Simulation summary

When ordered Ge₀.₅Si₀.₅O₂ (Pmn2₁, No. 31) (+2.4% biaxial strain parallel to (001)) is calculated with HSE06@PBE, the calculated band gap is 4.40 eV.

When orthorhombic perovskite YScO₃ (+4.5% (001) biaxial strain, out-of-plane dimension fixed) is calculated with MACE-MPA-0 (machine-learned potential), the strain energy per atom is 52.86 meV atom⁻¹ and the average in-plane normal stress (+ tensile, − compressive) is 13.49 GPa.

We ran PET-OMat-S (machine-learned potential) on ordered PtGe₀.₅Si₀.₅ (P2₁, No. 4) and found that its Voigt–Reuss–Hill shear modulus is 43.06 GPa, its modulus of elasticity (Hill average) is 114.5 GPa, its νH is 0.330, its longitudinal sound velocity vl (polycrystalline) is 3.727 km/s, its polycrystalline transverse sound velocity is 1.879 km/s and its elastic-constant Debye temperature TD is 245.4 K.

When berthierite (FeSb₂S₄) (Pnma, No. 62) (uniaxial [100] strain of -1.6%) is calculated with r²SCAN (remark: doubtful), the volume is 20.3 Å³ per atom. As measured, unstrained FeSb2S4 (Pnma) has a volume of 21.65 Å³/atom (diffraction).

We ran PET-OMat-S (machine-learned potential) on Fe₃AuAlB₇ (Pm, No. 6) and found that its enthalpy of formation is -0.01 eV per atom.

We ran PBE on B2 TiZn (Pm-3m) and found that its volume is 15.5 Å³ per atom.

When MgCd₂O₃ (Imm2, No. 44) is calculated with PBE, the volume is 15.3 Å³ per atom.

We ran PBEsol on TaW (Cmmm, No. 65) and found that its average DOS within approximately ±0.2 eV of the Fermi level is 0.757 states/eV per atom and its mean Fermi velocity ⟨vF⟩ is 6.339 10⁵ m/s.